First-principles data

According to DFT (PBE), ordered CdS₀.₅Se₀.₅ (space group R3̄m) (remark: doubtful: it includes the strain energy of another functional's geometry) has a formation enthalpy of -0.5 eV/atom.

According to r2SCAN meta-GGA, Li₃CoP₂O₈ (space group P2₁/m) has a calculated gap between occupied and unoccupied bands at the sampled k-points (may overestimate the band gap, reported as 0 below 0.1 eV) of 1.07 eV.

At the DFT-LDA level, CoV₂S₂Se₂ (space group Cm) (+0.5% biaxial strain in the (001) plane) shows a distance from vanadium to the furthest atom in its first coordination sphere of 2.800 angstrom and an out-of-plane strain normal to (001) of -0.294 %.

According to DFT (PBEsol), Fe₂Co₃Ga (space group P4/mmm) (-1.5% biaxial strain in the (100) plane) has a mean atomic volume of 11 Å^3/atom.

At the revPBE+D3(BJ) level, KHgCl₃ (space group Pm3̄m) shows a calculated band gap of 0.0 eV.

At the LAK level, NaLiClBr (space group R3m) (at 1.5 GPa) shows a mean atomic volume of 20 Å^3/atom.

At the DFT (PBEsol) level, Ba₂TiZrO₆ (space group P4/mmm) (on the lattice of Ba2HfZrO6) shows a G_Hill of 89.54 GPa, a Hill Young's modulus E_H of 217.9 GPa, an elastic constant C11 of 250.6 GPa, an elastic constant C12 of 71.24 GPa and an elastic constant C13 of 69.44 GPa.

According to PW91, Cr₂AlGaO₆ (space group R3) (remark: not the ground state) has a maximum local spin moment of 2.807 μ_B.

According to DFT (PBEsol), In3O4Br (space group P4/mmm) (at 8 GPa) has a volume change of -10.57 %.

At the PBE0 level, cadmium(II) sulfide (space group F4̄3m) (on the lattice of CdSe) shows a calculated band gap of 2.3 eV. In experiments on unstrained CdS (phase not stated), the band gap is 2.42 eV (direct, bulk).

According to DFT (PBE), LiIr (space group P-6m2) has a formation enthalpy of -0.2 eV/atom.

According to DFT (PBEsol), CoNi₂Si₆ (space group I4/mmm) (-1% uniaxial strain along [100]) has an average DOS within approximately ±0.2 eV of the Fermi level of 0.165 states/eV per atom.

At the r2SCAN meta-GGA level, Bi₅GaSe₄Te₅ (space group P3m1) (remark: doubtful: it includes the strain energy of another functional's geometry) shows a formation enthalpy of -0.3 eV/atom.

At the PBE+D3(BJ) level, ordered In₀.₅Ga₀.₅S (space group P6̄m2) (remark: without LO-TO splitting) shows a highest Γ-point phonon frequency of 343 1/cm.

At the DFT (PBE) level, NbW₂Mo₂ (space group Fmmm) (+1% uniaxial strain along [100]) shows an average DOS within approximately ±0.2 eV of the Fermi level of 0.491 states/eV per atom, an energy difference ΔE with respect to the unstrained lattice of 1.631 meV per atom and a uniaxial normal stress (compression negative) of 3.479 GPa.

According to PET-OMAD-S (machine-learned potential), Pt₁₀PbSnSi₂ (space group Pmmm) (+1.8% shear strain between [100] and [010]) has an energy difference ΔE with respect to the unstrained lattice of 0.832 meV per atom and a shear component of the stress tensor of 0.932 GPa.

According to DFT (PBE), CrMoN2 (space group P-3m1) (+1.2% biaxial strain in the (0001) plane) (remark: doubtful) has an average DOS within approximately ±0.2 eV of the Fermi level of 0.709 states/eV per atom, an average Fermi velocity of 4.158 10⁵ m/s, an energy difference ΔE with respect to the unstrained lattice of 5.187 meV per atom and a ⟨σ_∥⟩ (tension positive) of 7.446 GPa.

According to PW91, ScHgC₂ (space group P4/nmm) has a formation enthalpy of 0.3 eV/atom.

At the PET-MAD-S 1.6 (machine-learned potential) level, Al3As2Sb (space group I-4m2) shows a mean atomic volume of 25 Å^3/atom.

At the DFT (PBE) level, AgLu₂Ge₂ (space group P4/mbm) (on the lattice of AgY2Ge2) shows an average DOS within approximately ±0.2 eV of the Fermi level of 0.452 states/eV per atom.

According to DFT (PBE), Sn2GeSi (space group C2/m) (+1.5% biaxial strain in the (100) plane) has a mean atomic volume of 29 Å^3/atom.

According to optB88-vdW, Pd₄AuAgSn₄ (space group Pm) (+3% shear strain between [100] and [010]) has an average DOS within approximately ±0.2 eV of the Fermi level of 0.342 states/eV per atom.

At the DFT (PBEsol) level, alpha-gallium orthoarsenate (-0.8% uniaxial strain along [11-20]) shows a mean atomic volume of 14 Å^3/atom. In the lab, unstrained GaAsO4 (P3121) shows a volume of 13.63 Å³/atom (293 K, diffraction).

According to r2SCAN meta-GGA, ZnSnO₂ (space group Pm) (at 16 GPa) has a distance from tin to the furthest atom in its first coordination sphere of 2.196 angstrom and a volume change of -17.53 %.